A neutral B antisite on the Mg site (B_Mg) in Mg2Ir5ZnB2 (space group P4/mbm) (cell size N_atoms = 40) was studied in BEEF-vdW, where its density of states within about 0.4 eV of the Fermi level equals 0.352 states/eV per atom.
Within PBEsol, a (010)-oriented Sr3SeTe2 surface (space group Immm) (t_film = 13.0 Å) is found to have an electron affinity of 2.71 eV.
A sheet of TaNbAgS4 (space group P3m1) (2L) was studied in HSE06+D3(BJ), where its calculated band gap equals 0.00 eV.
Nb2Te3 (space group C2/m) was studied in r2SCAN (remark: doubtful: it includes the strain energy of another functional's geometry), where its formation energy equals -0.50 eV per atom.
Within HSE06+D3(BJ), a sheet of In8Te2Se3S3 (space group Cm) (2 layers) (remark: doubtful) is found to have an electron affinity of 4.09 eV.
Within PET-OMat-S+D3(BJ) (machine-learned potential), N substituting for Se (site 5 of 5) in ZrSSe (space group P3m1) (1 in 15) is found to have a substitution energy of 0.70 eV.
Sr-site Hf (Hf_Sr) (next to 4 In and 3 Sn) in Sr2InSn (space group P21/m) (substituted fraction x = 1/16) was studied in HSE12s, where its density of states within about 0.4 eV of the Fermi level equals 0.386 states/eV per atom.
Rb2ScSbTe4 (space group P2/m) was studied in HSE06, where its calculated band gap equals 1.66 eV.
Within r²SCAN+rVV10, Cd-site Ta (Ta_Cd) in wurtzite-stannite Cu2CdSiS4 (substituted fraction x = 1/4) is found to have a substitution energy of 2.57 eV.
Within HSE06, U-site Sc (Sc_U) (site 1 of 4) in U4B3C5 (space group Pmm2) (doped with 12.5% scandium) is found to have a density of states within about 0.4 eV of the Fermi level of 0.541 states/eV per atom.
TiSi2 (space group P21/m) was studied in PBEsol, where its bulk modulus equals 141 GPa. Experimentally, TiSi2 (Fddd) has a bulk modulus of 148.9 GPa (single crystal, Hill average of Nakamura's measured elastic constants).
Cd8O2Se5S (space group P1) was studied in HSE06, where its formation energy equals -0.80 eV per atom.
Ru3Co2Ni2 (space group R-3m) was studied in PBEsol, where its elastic constant C13 equals 128.2 GPa, its elastic constant C33 equals 503.6 GPa, its elastic constant C44 equals 134.4 GPa, its largest spin moment on one atom equals 0.944 μB, its Poisson's ratio (Hill average) equals 0.264 and its longitudinal speed of sound in a polycrystal equals 6.527 km/s.
Within MS-B86bl, a (110)-oriented RuPt3 surface (space group P4/mmm) (t_film = 9.7 Å) is found to have a calculated band gap of 0.00 eV.
Within r²SCAN+SOC, Co3Pt (space group I4/mmm) is found to have a net magnetic moment of 1.51 μB per atom.
Within rev-vdW-DF2, Sb6S4Te5 (space group C2/m) is found to have a hole mass (harmonic mean over directions) of 0.517 m_e.